- orthorhombic tridymite (SiO2) (C2221), at 3 GPa: HSE V/N 13.7 Å³/atom; vs observed: SiO2 (C2221) at ambient pressure: volume = 15.08 Å³/atom (diffraction)
- In2RhAu (P4/mmm): vdW-DF3-opt1 V/N 17.9 Å³/atom
- ZnSn2O3 (C2/m): HSE V/N 17.0 Å³/atom
- Re5Ga (Cmmm), +1.5% biaxial strain in the (100) plane: r²SCAN V/N 14.9 Å³/atom
- Heusler Fe2MnSi, biaxially strained by +1.6% in the (110) plane: r²SCAN (remark: doubtful) V/N 11.1 Å³/atom; vs observed: unstrained Fe2MnSi (Fm-3m): volume = 10.92 Å³/atom (diffraction)
- Ta2NbN3 (Amm2): GGA-PBEsol V/N 10.6 Å³/atom
- K2NiF4-type Ca2SiO4, biaxially strained by +1% in the (100) plane: SOGGA V/N 10.7 Å³/atom; vs observed: unstrained Ca2SiO4 (P21/c): volume = 12.32 Å³/atom (diffraction)
- ReBaF6 (R-3): r²SCAN V/N 23.1 Å³/atom
- TiW3C4 (Cmmm): MACE-MPA-0 (machine-learned potential) V/N 10.2 Å³/atom
- AlAuCa (P4/nmm): r²SCAN V/N 22.1 Å³/atom
- W2N (Pmmn): GGA-PBEsol V/N 11.9 Å³/atom
- TaP (I41md), +0.8% biaxial strain in the (001) plane: r2SCAN+SOC V/N 15.9 Å³/atom